Simulation summary

When monoclinic copper germanium sulfide is calculated with DFT-r2SCAN, the volume is 18.4 Å^3/atom.

We ran HSEsol on hardystonite (Ca2ZnSi2O7) and found that its cell parameter a is 7.763 Å and its c is 4.958 Å. Measurements on Ca2ZnSi2O7 (P-421m) find a = 7.87, c = 5.01 Å (melilite type, tetragonal).

We ran revPBE+D3 on zhangpeishanite (barium fluorochloride) and found that its elastic constant C33 is 62.5 GPa, its elastic constant C44 is 18.0 GPa and its elastic constant C66 is 22.0 GPa. When it is measured, the C33 is 65.6 GPa (sound velocities), the C44 is 20.4 GPa (sound velocities) and the C66 is 23.8 GPa (sound velocities).

We ran rVV10 on cubic mercuric fluoride and found that its calculated band gap is 0.72 eV.

When Li2EuGeS4 (I-42m, No. 121) is calculated with B3LYP (remark: in its own antiferromagnetic order), the net magnetization is 0.00 μB per atom.

We ran vdW-DF-cx on DyCuGe (P63mc) and found that its longitudinal sound velocity is 4.50 km/s, its shear-wave speed is 2.64 km/s and its Debye temperature (ΘD) is 328 K.

We ran optB86b-vdW on scheelite hafnium germanate and found that its volume is 10.4 Å^3/atom. In the lab, HfGeO4 (I41/a) shows a volume of 10.34 Å³/atom (diffraction).

We ran optB88-vdW on Co2FeGa (Fm-3m) and found that its Co spin magnetic moment ms is 1.21 Bohr magnetons and its Fe spin magnetic moment ms is 2.76 Bohr magnetons.

When rock-salt silver bromide is calculated with r2SCAN+D4, the frequency of the q = 0 transverse optical mode is 88.1 cm^-1. In the lab, it shows a zone-centre TO phonon of 79.63 cm⁻¹.

When magnesite (magnesium carbonate) (R-3c, No. 167) is calculated with DFT-PBEsol, the cell parameter a is 4.650 Å and the c is 14.946 Å. In the lab, MgCO3 (R-3c) shows a = 4.633, c = 15.016 Å (magnesite).

When LaIr3 (R-3m) is calculated with vdW-DF2, the net magnetization is 0.00 μB per atom.

When rhombohedral chromium tribromide is calculated with DFT (LDA), the calculated band gap is 1.20 eV. When CrBr3 (R-3) is measured, the optical gap is 1.68 eV (4.2 K, optical absorption).